Computed values

PET-OMat-S (machine-learned potential) predicts that orthorhombic B3N2P in Imm2 has a formation energy of -0.56 eV/atom.
SevenNet-l3i5 (machine-learned potential) gives Sc2TiAlO6 in P4/mmm (remark: without LO-TO splitting) a highest zone-center phonon of 833 cm-1.
PET-MAD-S 1.6 (machine-learned potential) gives Be2Zn3S4Se in R3m (+1.6% uniaxial strain along [11-20]) a volume of 18.2 Å³/atom.
r2SCAN+rVV10 predicts that rocksalt cesium fluoride has a volume of 26.3 Å³/atom. Experiment gives it a volume of 27.11 Å³/atom (diffraction).